Calculated properties

formula  space group  system  theory  remark  result  experiment
As4Se2S3  C2/c, monoclinic  -  r2SCAN+D4  -  total magnetic moment per atom 0.0 Bohr magnetons per atom  -
Cu4MnTe4  C2/m, monoclinic  -  r²SCAN  -  K0 48 GPa  -
KZn(HPO4)(H2PO4)·H2O  P-1  -  r2SCAN+rVV10  -  atomic volume 11 Å³/atom  volume 11.41 Å³/atom (298 K, diffraction)
Ba3In2P4  C2/c, monoclinic  -  HSE06  -  calculated direct band gap 1.82 eV  -
Ti4C3P  R-3m  (01-18) surface  RPBE  -  DFT (RPBE) adsorption energy for N* -0.08 eV  -
Ta6W3Ru  P21/m  -  r²SCAN  -  atomic volume 17 Å³/atom  -
MnSn7O16  R-3, rhombohedral  -  r2SCANh  -  calculated electronic band gap 3.1 eV  Sn0.875Mn0.125O2 (rutile (cassiterite), P42/mnm): optical gap 3.55 eV (doped, film, 300 K, optical absorption)
LiC6O5N2H5  P2_1/m, monoclinic  -  r²SCAN  -  r2SCAN electronic dielectric constant 2.80  -
VFeAs2  P2_1/m, monoclinic  (210) face  r²SCAN  -  surface energy 1.1 J/m²  -
Hf5OsSb2  I4/mcm  -  r²SCAN  -  K0 127 GPa  -
B1 CdO  -  Co interstitial  r²SCAN  -  Co binding energy (one added atom) -3.11 eV; change in cell volume induced by one extra cobalt atom 23.8 Å³; change in total magnetic moment of the cell on adding one Co atom 2.97 μB  -
YMoO3  Pnma, orthorhombic  (100) face  r²SCAN  about 0.5 eV less on a face of like energy  semilocal EA 2.18 eV; semilocal ionisation potential IP = E_vac − EV 3.68 eV  -
CaTb2Se4  Pnma, orthorhombic  -  r2SCAN+rVV10  -  atomic volume 27 Å³/atom  -
BaAl2Te2Se2  Cccm, orthorhombic  (011) face  r2SCAN+rVV10  -  ionization potential 5.9 eV  -
Zr2Te  P63/mmc  (10-12) surface  r²SCAN  -  workfunction 3.8 eV  -
Ge3Si  P-4m2  interstitial N  r2SCAN, against HSE06's band edges  -  position of the defect's donor level below E_CBM 0.61 eV; energy of the defect's acceptor level (E_VBM = 0) 0.30 eV; deepest defect energy level (above the VBM or below the CBM, whichever is closer) 0.30 eV  -